At the a Pourbaix diagram (r2SCAN, with tabulated energies of ions and oxides) level, rhombohedral KNbO3 in R3m shows a largest share of its atoms other than O and H that dissolve or leave as gas at pH 7 from −0.7 to 0.7 V of 50 %, a volume of the solids with oxygen that it turns into where it is least stable at pH 7 from −0.7 to 0.7 V, over its own of 0.0 and a largest driving force to decompose in water at pH 7 from −0.7 to 0.7 V of 0.35 eV per atom.
According to DFT (r2SCAN), rhombohedral CsNaSiO₃ in R3m has a density of 3.10 g/cm³ and a cohesive energy of 4.81 eV/atom.